When PbBi2MgTi2O9 [P3c1, No. 158] is calculated with HSEsol, the calculated VBM–CBM gap is 3.99 eV.

We ran r²SCAN+D4 on CdS [P63/mmc, No. 194] and found that its calculated VBM–CBM gap is 1.47 eV. Experimentally, CdS (P63mc) has a band gap of 2.4 eV (bulk).

We ran r²SCAN on Pd2Al2O7 [C2/m, No. 12] and found that its calculated VBM–CBM gap is 1.73 eV.

We ran HSE06 on Ba2ZnTeO6 [Fm-3m, No. 225] and found that its calculated VBM–CBM gap is 2.76 eV. Experimentally, Ba2ZnTeO6 (12-layer polytype, R-3m) has a band gap of 3.52 eV (powder, UV-visible absorption).

We ran HSE06 on CuGa2F7 [C2/c] and found that its calculated VBM–CBM gap is 2.83 eV.

We ran HSE06 on Cs2BaPbV2O8 [P21, No. 4] and found that its calculated VBM–CBM gap is 5.19 eV.

We ran r²SCAN+rVV10 on MgIrAs [C2/m, No. 12] and found that its calculated VBM–CBM gap is 0.00 eV.

When LiAl3Si6 [Pmma, No. 51] is calculated with PBEsol, the calculated VBM–CBM gap is 0.00 eV.

When Sr4SbNSe [I4mm, No. 107] is calculated with HSE06, the calculated VBM–CBM gap is 1.61 eV.

We ran r²SCAN on Al7B18 [P6/mmm] and found that its calculated VBM–CBM gap is 0.00 eV.

We ran an optimally tuned hybrid with spin-orbit coupling on La2O2(O2) [C2/m, No. 12] and found that its calculated VBM–CBM gap is 6.37 eV.

We ran r²SCAN on RbAsOF2 [P212121, No. 19] and found that its calculated VBM–CBM gap is 4.38 eV.

When Cs2HfWB2O9 [Pna21, No. 33] is calculated with HSE06, the calculated VBM–CBM gap is 5.66 eV.

We ran DD-r²SCANH on BeCN2 [I-42d, No. 122] and found that its calculated VBM–CBM gap is 7.04 eV.

We ran G0W0 with spin-orbit coupling on α-ZrW2O8 and found that its calculated VBM–CBM gap is 5.96 eV. Experiment gives ZrW2O8 (P213) a band gap of 4.0 eV (powder).

We ran r²SCAN on Li5Pd4Pt [P4/m, No. 83] and found that its calculated VBM–CBM gap is 0.00 eV.